Computed values

Ga3PtTa2 [R-3m] / GGA-PBEsol / computed bandgap energy 0.00 eV
BaCuO4 [P-1] / GGA-PBEsol / computed bandgap energy 0.72 eV
CuIr2Y2 [Immm], -1.5% [010] uniaxial strain / HLE17 / computed bandgap energy 0.00 eV
AsGa5Sb4 [I-4m2] / HISS+SOC / computed bandgap energy 0.74 eV; vs experiment: GaAs0.2Sb0.8 (alloy, F-43m): band gap 0.68 eV (polycrystal, 300 K, optical)
cubic HgTe [F-43m] / HSEsol / computed bandgap energy 0.00 eV; vs experiment: band gap 0.0 eV (zincblende, 298 K, zero-gap, direct)
Se3TeVW [P3m1] / HSE06+D3(BJ) / computed bandgap energy 0.28 eV
CuO3Y [R-3c] / PBEsol+DMFT / computed bandgap energy 0.00 eV
Cd3HgSTe3 [P3m1], -1.5% uniaxial strain along [11-20], other dimensions held / SOGGA11 / computed bandgap energy 0.67 eV
BiO6SbSr2 [R-3] / HSE / computed bandgap energy 3.37 eV
CaNPt [P4_2/mmc], (110) biaxial strain, ε = +1.5% / HSE / computed bandgap energy 0.00 eV
AlTiW [I4mm] / HSE / computed bandgap energy 0.00 eV
thiogallate-type Al2CdSe4 / DD-r2SCANH / computed bandgap energy 3.67 eV; vs experiment: band gap 3.08 eV (13 K, optical energy gap)
S2Se2Te2Zr3 [P3m1] / vdW-DF3-opt1 / computed bandgap energy 0.00 eV
AlB2N3 [Cmc2_1], pressurized to 12 GPa / AK13 / computed bandgap energy 5.51 eV
Tl2BiOF5 [I4mm], on the lattice of Cs2BiOF5 / HSE / computed bandgap energy 3.90 eV
AlCl6Cs2Li [Fm-3m], (111) biaxial strain, ε = +0.75% / rSCAN / computed bandgap energy 4.61 eV
CdNaRbSe2 [I-4m2] / HSE03 / computed bandgap energy 1.86 eV
Mg2SeTe [P3m1] / QSGW / computed bandgap energy 3.73 eV
HgSSeZn [R3m], (0001) biaxial strain, ε = -0.5% / optPBE-vdW / computed bandgap energy 0.00 eV
AgAuCd2Ga2Te6 [P1] / HSE / computed bandgap energy 0.44 eV
hexagonal O3TiZn / SOGGA / computed bandgap energy 3.03 eV; vs experiment: band gap 3.06 eV
As2Ga3P [I-4m2], (001) biaxial strain, ε = +1.2% / HSE / computed bandgap energy 1.61 eV
wolframite InO4Ta [P2/c], -1% [010] uniaxial strain / HSE / computed bandgap energy 5.32 eV
CNbSnV [P-6m2] / MS-B86bl / computed bandgap energy 0.00 eV